Hf2Zr2CN3 (Cm), 4 + 4 superlattice; PBE; theoretical band gap 0.0 eV
InGaSb2 (P3m1), 1 + 1 superlattice; HSE06; theoretical band gap 0.0 eV; vs lab value: Ga0.5In0.5Sb (alloy, F-43m): band gap 0.43 eV
ScGaAlN3 (I4mm); HSE06; theoretical band gap 2.0 eV
ZrTaGe2Si2 (C2), 1 + 1 superlattice; PBE; theoretical band gap 0.0 eV
Pb5SnSe6 (C2/m); HSE06; theoretical band gap 0.6 eV
rock-salt magnesium selenide (Fm-3m); PBE0@PBE; theoretical band gap 3.4 eV; vs lab value: MgSe (zincblende, F-43m): band gap 4.0 eV
YLuO3 (P3m1), 3 + 3 superlattice; PBE; theoretical band gap 4.2 eV
MoSSe, sheet; vdW-DF-C09; theoretical band gap 1.7 eV
ZnSiN2 (zinc silicon nitride) (P3m1); GW (G₀W₀@PBE); theoretical band gap 2.0 eV
Cd3HgS2Te2 (P3m1); PBE; theoretical band gap 0.0 eV
Bi2Se2Te, nanosheet, two layers, parallel, Se over Te; PBE+D3(BJ); theoretical band gap 0.7 eV
GaPO4 (I-4); GW (G₀W₀@PBEsol); theoretical band gap 7.9 eV; vs lab value: GaPO4 (P3121): band gap 7.1 eV
HgAlGaS4 (I-4), 1 + 1 superlattice; PBE; theoretical band gap 1.9 eV
BSb, sheet, two layers, turned 180°, Sb over a hollow; HSE06; theoretical band gap 0.0 eV
GdYO3 (P3m1); PBE; theoretical band gap 3.3 eV
Nb3AsP2 (Imm2); PBE; theoretical band gap 0.0 eV
CsKPtC2 (P2/m), 1 + 1 superlattice; rSCAN; theoretical band gap 0.7 eV
cubic perovskite lanthanum aluminium oxide; HSEsol; theoretical band gap 4.8 eV; vs lab value: LaAlO3 (perovskite, R-3c): band gap 5.6 eV
InGaSSe, nanosheet, two layers, turned 180°, Se over Ga; r2SCAN+D3(BJ); theoretical band gap 1.5 eV
In2TeSe, nanosheet, two layers, turned 180°, Se over In; HSE06; theoretical band gap 1.5 eV
CsGeI2Br (Pmmm); HSE06@PBE; theoretical band gap 2.0 eV
GaSe, sheet, two layers, turned 180°, Se over Se; PBE+D3(BJ); theoretical band gap 1.7 eV
SbBiSeTe2, nanosheet; PBE+D3; theoretical band gap 0.8 eV
cubic BaSnO3 (Pm-3m); HSE06@PBE; theoretical band gap 2.1 eV; vs lab value: band gap 3.1 eV (perovskite)